{"compound": "AgAuAl2O4", "space_group": "P-6m2, no. 187", "system": "+3% uniaxial strain along [0001]", "method": "r2SCAN+D3(BJ)", "E_strain [meV atom⁻¹]": 13.70, "σ (uniaxial, tension positive) [GPa]": 13.47}
{"compound": "AuGaSn", "space_group": "F-43m, no. 216", "method": "GGA-PBEsol", "remark": "without LO-TO splitting", "highest optical phonon frequency at Γ [cm^-1]": 134}
{"compound": "Ba2Ag2S2Se", "space_group": "C2/m, no. 12", "system": "+3% biaxial strain in the (001) plane", "method": "AM05", "E_strain [meV atom⁻¹]": 11.37, "mean in-plane normal stress in the tension-positive convention [GPa]": 2.174}
{"compound": "Nb3Se2", "space_group": "R-3m, no. 166", "method": "LDA", "heat of formation [eV atom⁻¹]": -0.26}
{"compound": "nickel diselenide (NiSe2)", "space_group": "P-3m1, no. 164", "method": "vdW-DF-cx", "D(E) averaged from about 0.2 eV below to about 0.2 eV above EF [states/eV per atom]": 0.507, "Fermi-surface average of vF [10⁵ m/s]": 4.954}
{"compound": "Sn5Ge2Si3", "space_group": "R3m, no. 160", "method": "PET-MAD-S 1.6 (machine-learned potential)", "single-crystal elastic constant C44 [GPa]": 23.26, "Poisson's ratio (Hill)": 0.294, "empirically estimated Vickers hardness [GPa]": 3.736, "longitudinal sound velocity vl (polycrystalline) [km/s]": 4.167, "polycrystalline shear wave velocity [km/s]": 2.251, "elastic-constant Debye temperature TD [K]": 246.4}
{"compound": "PbB2HfSe6", "space_group": "R-3", "method": "r²SCAN", "calculated Eg^dir [eV]": 1.463}
{"compound": "wurtzite ZnS", "space_group": "P63mc", "method": "r²SCAN", "atomic volume [A^3/atom]": 19.6, "expt.": "volume 19.81 Å³/atom (diffraction)"}